Calculated properties

Within G0W0@r²SCAN, calcite-type aluminium orthoborate (start: r²SCAN) is found to have a least direct gap by G0W0 from r2SCAN of 9.57 eV and an excess of the least direct gap over the band gap by G0W0 from r2SCAN of 0.13 eV. Within DFT-HSE06, Ga<sub>2</sub>Sr<sub>3</sub>P<sub>4</sub> [C2/c, no. 15] is found to have a calculated least direct gap of 1.85 eV. Hf2CoP [P21/m] was studied in DFT-PBEsol, where its shear modulus equals 93 GPa and its Young's modulus equals 237 GPa. Sc<sub>5</sub>Li<sub>3</sub>Te<sub>8</sub> [R-3m, no. 166] was studied in DFT-r2SCAN, where its density equals 5.12 g/cm³, its energy above competing phases equals 19 meV/atom, its cohesive energy equals 4.06 eV/atom and its states at Fermi level equals 0.36 per eV per atom. C-type ytterbium pyrosilicate was studied in DFT-r2SCAN, where its density equals 6.14 g/cm³, its energy above competing phases equals -31 meV/atom and its cohesive energy equals 6.32 eV/atom. As measured, Yb2Si2O7 (C2/m) has a density of 6010 kg/m³ (293 K). Ti<sub>2</sub>ZrPb<sub>3</sub>O<sub>9</sub> [Pmm2, no. 25] was studied in DFT-r2SCAN, where its shear modulus equals 44 GPa and its Young's modulus equals 113 GPa. Within r²SCAN+rVV10, the (11-1) surface of AgGaGe2Se6 [Cc] is found to have a surface energy of 0.32 J/m². FeCo4 [I4/m] was studied in DFT-r2SCAN, where its volume equals 11.1 Å³ per atom. Within DFT-r2SCAN, interstitial Co in ZrNb5C6 [C2/m] is found to have a change of the cell's net moment with one Co atom added of 0.00 μB. Pd<sub>4</sub>BaP<sub>2</sub> [P4<sub>2</sub>/mnm, no. 136] was studied in DFT-r2SCAN, where its magnetic moment equals 0.00 μB per atom. InBi<sub>3</sub>O<sub>6</sub> [Cmc2<sub>1</sub>, no. 36] was studied in DFT-HSE06, where its calculated least direct gap equals 3.16 eV and its calculated band gap with spin-orbit coupling equals 2.75 eV. Sc2Fe3Ga4 [Cmc21] was studied in DFT-r2SCAN, where its volume equals 15.5 Å³ per atom. Within r²SCAN+rVV10, against HSE06's band edges, a Cu<sub>Zn</sub> center in Zn<sub>2</sub>TeSe [P-4m2, no. 115] is found to have a defect's acceptor level, above the valence-band top of 0.72 eV and a defect's deepest level, from the nearer band edge of 0.72 eV. In<sub>2</sub>PdLa [Cmcm, no. 63] was studied in DFT-r2SCAN, where its bulk modulus equals 77 GPa. Within r²SCAN+rVV10, Tl2ZnF4 [I4/mmm] is found to have a volume of 16.3 Å³ per atom. the AuRh<sub>2</sub>Zr(111) surface [P4/mmm, no. 123] was studied in DFT-r2SCAN, where its work function equals 4.73 eV. the AlWSi(10-10) surface [P3<sub>2</sub>12, no. 153] was studied in DFT-r2SCAN, where its surface energy equals 2.35 J/m². SnSr<sub>4</sub>O<sub>6</sub> [R-3c, no. 167] was studied in an optimally tuned hybrid (PBE-based), where its tuned share of exact exchange at short range equals 25.4 % and its spread of the Wannier function that it's tuned on equals 1.26 Å². the TlPdDy(11-21) surface [P-62m, no. 189] was studied in RPBE, where its adsorption energy of H by RPBE equals -0.43 eV. SnGa<sub>4</sub>Sb<sub>2</sub>Te [I-4, no. 82] was studied in derived from HSE06, and from the study of doping limits (r²SCAN+rVV10, against HSE06's band edges), where its span between the two doping limits equals 0.13 eV. Within the Wannier-Mott model (on r²SCAN's masses and permittivity), Cu2B2SeS3 [C2] (remark: by the Wannier-Mott model) is found to have a calculated binding energy of the exciton that the optical gap counts of 0.05 eV. Cd<sub>4</sub>HgTe<sub>5</sub> [R3m, no. 160] was studied in DFT-HSE06, where its calculated least direct gap equals 1.03 eV. In experiments on Cd4HgTe5 (alloy, F-43m), the band gap is 1.05 eV (300 K, optical transmission). the TaZr<sub>2</sub>Si<sub>2</sub>(201) surface [P4/mbm, no. 127] was studied in DFT-r2SCAN, where its surface energy equals 2.23 J/m². the Ru<sub>3</sub>ThSi<sub>2</sub>(10-11) surface [P6/mmm, no. 191] was studied in DFT-r2SCAN, where its work function equals 4.34 eV. Within DFT-r2SCAN, AlMnFe<sub>2</sub> [I4/mmm, no. 139] is found to have a density of 6.35 g/cm³, an energy above competing phases of 85 meV/atom, a cohesive energy of 4.14 eV/atom and a states at Fermi level of 0.73 per eV per atom. PdCuBiS<sub>3</sub> [P2<sub>1</sub>2<sub>1</sub>2<sub>1</sub>, no. 19] was studied in r²SCAN+rVV10, where its density equals 6.58 g/cm³, its energy above competing phases equals -38 meV/atom and its cohesive energy equals 3.83 eV/atom. RbCrUO6 [P21/c] was studied in r²SCAN+U, where its volume equals 16.3 Å³ per atom. In the lab, it shows a volume of 16.04 Å³/atom (293 K, diffraction). Ag<sub>4</sub>ScIr<sub>3</sub>S<sub>8</sub>O<sub>32</sub> [P-1, no. 2] (no spin) was studied in r²SCANh, where its calculated band gap equals 3.24 eV. GaIn<sub>3</sub>N<sub>4</sub> [Cm, no. 8] was studied in the study of doping limits (r²SCAN, against HSE06's band edges), where its n-type doping limit below the conduction-band bottom equals -2.31 eV and its p-type doping limit above the valence-band top equals 0.49 eV. Within DFT-r2SCAN, TaBa<sub>2</sub>Li<sub>3</sub>N<sub>4</sub> [C2/c, no. 15] is found to have a volume of 15.4 Å³ per atom. the Zn<sub>12</sub>Er(111) surface [I4/mmm, no. 139] was studied in DFT-r2SCAN, where its surface energy equals 1.17 J/m². WEr<sub>2</sub>O<sub>6</sub> [P2/c, no. 13] was studied in DFT-r2SCAN, where its depth of the self-trapped electron's level equals 1.63 eV and its electron self-trapping energy equals 0.72 eV.